{"formula": "β-TaON", "sg": "P21/c", "xc": "HSE06+D3", "theoretical E_gap [eV]": 3.15, "measured": "band gap 2.5 eV (approximate value)"}
{"formula": "calcium lutetium oxide (CaLu2O4)", "sg": "Pnma", "xc": "r2SCAN0", "theoretical E_gap [eV]": 6.48}
{"formula": "AgCuCdSnS4", "sg": "I-4", "xc": "hybrid DFT (HSE06)", "theoretical E_gap [eV]": 1.19}
{"formula": "columbite MgNb2O6", "xc": "hybrid DFT (HSE06)", "theoretical E_gap [eV]": 5.20, "measured": "optical gap 4.2 eV (single crystal, 15 K, optical absorption edge)"}
{"formula": "strontium tungsten oxide (SrW2O6)", "sg": "C2/m", "xc": "r2SCAN+U", "theoretical E_gap [eV]": 1.92}
{"formula": "Zn3Se2S", "sg": "Cc", "xc": "DD-r2SCANH with spin-orbit coupling", "theoretical E_gap [eV]": 3.09}
{"formula": "Al11O15N", "sg": "P1", "xc": "hybrid DFT (HSE06)", "theoretical E_gap [eV]": 5.96}
{"formula": "wolframite-type ScNbO4", "xc": "DFT (r2SCAN)", "theoretical E_gap [eV]": 3.98, "measured": "optical gap 4.8 eV (from a fit with excitons, not a Tauc plot, at room temperature, by diffuse reflectance, on a powder)"}
{"formula": "strontium calcium titanium oxide (Sr3CaTi4O12)", "sg": "Pm", "xc": "hybrid DFT (HSE06)", "theoretical E_gap [eV]": 3.65}
{"formula": "potassium lanthanum niobium oxide (KLaNb2O7)", "sg": "Amm2", "xc": "DD-RSH-CAM with spin-orbit coupling", "theoretical E_gap [eV]": 4.45}
{"formula": "copper beryllium gallium telluride (CuBe2GaTe4)", "sg": "I-4", "xc": "hybrid DFT (HSE06)", "theoretical E_gap [eV]": 1.61}
{"formula": "mercury beryllium selenide (Hg3BeSe4)", "sg": "P-43m", "xc": "hybrid DFT (HSE06)", "theoretical E_gap [eV]": 0.80}
{"formula": "lithium manganese chloride (LiMn3Cl8)", "sg": "C2/m", "xc": "hybrid DFT (HSE06)", "theoretical E_gap [eV]": 0.36}
{"formula": "MgBeSi2Sb4", "sg": "I-4", "xc": "hybrid DFT (HSE06)", "theoretical E_gap [eV]": 1.16}
{"formula": "potassium calcium lanthanum fluoride (KCa2LaF8)", "sg": "P4/mmm", "xc": "hybrid DFT (HSE06)", "theoretical E_gap [eV]": 8.90}
{"formula": "scheelite-type AgTcO4", "sg": "I41/a", "xc": "G0W0 with spin-orbit coupling", "theoretical E_gap [eV]": 2.98}
{"formula": "BaSc2Si3O10", "sg": "P21/m", "xc": "hybrid DFT (HSE06)", "theoretical E_gap [eV]": 6.84}
{"formula": "langasite-type La3Ga5SnO14", "xc": "r2SCANh", "theoretical E_gap [eV]": 5.03, "measured": "band gap 4.6 eV (langasite family)"}
{"formula": "BaZnOTe", "sg": "P63mc", "xc": "hybrid DFT (HSE06)", "theoretical E_gap [eV]": 2.97}
{"formula": "magnesium mercury zinc selenide (Mg2HgZn2Se5)", "sg": "I-4m2", "xc": "r2SCANh", "theoretical E_gap [eV]": 1.95}
{"formula": "strontium rhodium oxide (Sr2RhO3)", "sg": "Immm", "xc": "hybrid DFT (HSE06)", "theoretical E_gap [eV]": 1.37}
{"formula": "MgGeAs2", "sg": "I-42d", "xc": "DD-r2SCANH with spin-orbit coupling", "theoretical E_gap [eV]": 1.67}
{"formula": "double perovskite La2MgGeO6", "xc": "hybrid DFT (HSE06)", "theoretical E_gap [eV]": 6.12}
{"formula": "Ti2SnO6", "sg": "P42/mnm", "xc": "TASK", "theoretical E_gap [eV]": 2.55}
{"formula": "Cs4In2S5", "sg": "P-1", "xc": "r2SCAN+rVV10", "theoretical E_gap [eV]": 2.68}
{"formula": "zirconium telluride (ZrTe5)", "sg": "Cmcm", "xc": "optB86b-vdW", "theoretical E_gap [eV]": 0.00, "measured": "band gap 0.01 eV (orthorhombic Cmcm, single crystal, 2 K, magneto-optical transmission)"}
{"formula": "BeB2C2", "sg": "Pmmn", "xc": "hybrid DFT (HSE06)", "theoretical E_gap [eV]": 1.09}
{"formula": "La8Co3 intermetallic", "sg": "R-3", "xc": "DFT (r2SCAN)", "theoretical E_gap [eV]": 0.00}
{"formula": "CuGaSeS", "sg": "I212121", "xc": "hybrid DFT (HSE06)", "theoretical E_gap [eV]": 1.74, "measured": "CuGaSeS (I-42d): optical gap 1.92 eV (temperature not clearly stated, probably 77 K, absorption)"}
{"formula": "Ta2Cr intermetallic", "sg": "I4/mmm", "xc": "r2SCAN+rVV10", "theoretical E_gap [eV]": 0.00}
{"formula": "Cu2Ga2Se3S", "sg": "C2", "xc": "DD-RSH-CAM with spin-orbit coupling", "theoretical E_gap [eV]": 2.02, "measured": "CuGaS0.5Se1.5 (alloy, I-42d): band gap 1.87 eV (experimental value quoted from Samanta)"}
{"formula": "berlinite-type GaPO4", "xc": "hybrid DFT (HSE06)", "theoretical E_gap [eV]": 6.73, "measured": "band gap 7.1 eV"}